Computed values

[HSE06] ordered Sr0.5Ca0.5Sc2O4 (F-43m), +2.25% biaxial (110) strain at constant perpendicular cell length: theoretical energy gap = 5.35 eV
[HSEsol] SnZr2S3Se3 (P3m1): theoretical energy gap = 1.18 eV
[DD-RSH-CAM] K2RbIrH6 (Fm-3m): theoretical energy gap = 6.71 eV
[DD-r2SCANH] RbK4AgO2Te (P4/mmm): theoretical energy gap = 3.72 eV
[HSE06] PtCu (P4mm): theoretical energy gap = 0.00 eV
[HSE06] CuBiS2 (R-3m): theoretical energy gap = 1.57 eV; vs expt.: CuBiS2 (Pnma): band gap 1.65 eV
[HISS] ordered TiS1.5Se0.5 (C2/m), in the Zr2S3Se lattice: theoretical energy gap = 1.51 eV
[r2SCAN0] ordered BiSbSe0.5S0.5Te2 (P2/m): theoretical energy gap = 1.16 eV
[HSE06] WPtAgAl (F-43m): theoretical energy gap = 0.00 eV
[GW (G0W0 from HSE06)] RbN3 (R-3m): theoretical energy gap = 7.06 eV
[HISS] IrSnSe4 (P-1): theoretical energy gap = 0.00 eV
[TASK] Sc4Se3SCl4 (Fmm2), biaxially strained by +2% in the (001) plane: theoretical energy gap = 2.55 eV
[r2SCAN0] ordered Mg0.4Zn0.6O (I-4m2), at 3 GPa: theoretical energy gap = 4.23 eV; vs expt.: Mg0.4Zn0.6O (alloy, wurtzite, P63mc): optical gap 4.35 eV (film, 298 K, approximate, excitonic absorption edge, barrier layers, optical transmittance)
[HSE06] Cd2GeSe4 (I-42m): theoretical energy gap = 2.32 eV
[HSE06] MgTe (P3m1): theoretical energy gap = 3.30 eV; vs expt.: MgTe (F-43m): band gap 3.6 eV
[rVV10] MoMn2Al (Fm-3m), biaxially strained by -3% in the (001) plane: theoretical energy gap = 0.00 eV
[PBEsol] CaPdNiP2 (I-4m2): theoretical energy gap = 0.00 eV
[HSE06] HgMg2S2Se (R3m): theoretical energy gap = 1.60 eV
[LDA] Rh2CoSb (I4/mmm): theoretical energy gap = 0.00 eV
[HISS] kesterite-type Cu2CdSnS4: theoretical energy gap = 1.43 eV; vs expt.: Cu2CdSnS4 (I-42m): optical gap 1.37 eV
[PBEsol] TiTa4Mo (C2/m), +1.5% uniaxial strain along [100]: theoretical energy gap = 0.00 eV
[HSE06] Y2ZrP3 (I4/mmm), +1% biaxial (001) strain at constant perpendicular cell length: theoretical energy gap = 0.00 eV
[HSE06] BaGaGe (P-6m2), in the BaAuGe lattice: theoretical energy gap = 0.00 eV
[N12] rock-salt PbTe: theoretical energy gap = 0.77 eV; vs expt.: band gap 0.31 eV (cubic, 298 K)
[HISS] NiAgIn (Imma): theoretical energy gap = 0.00 eV
[WC] Cd2SeTe (P3m1) (remark: doubtful: the gap is so narrow that the bands may be crossed or inverted): theoretical energy gap = 0.08 eV
[optB86b-vdW] MoPdGeSi (Pmn2_1): theoretical energy gap = 0.00 eV
[DD-RSH-CAM] CsCaSb (P4/nmm): theoretical energy gap = 2.46 eV
[HSE06] Ti2TaRh (P4/mmm): theoretical energy gap = 0.00 eV
[HISS] Mg2PdZn (Immm): theoretical energy gap = 0.00 eV
[r2SCAN] TaTiV2N4 (Pmm2): theoretical energy gap = 0.00 eV
[r2SCAN] orthorhombic Cd2SnO4, uniaxial strain ∥ [001]: +2.25%, transverse dimensions constant: theoretical energy gap = 1.05 eV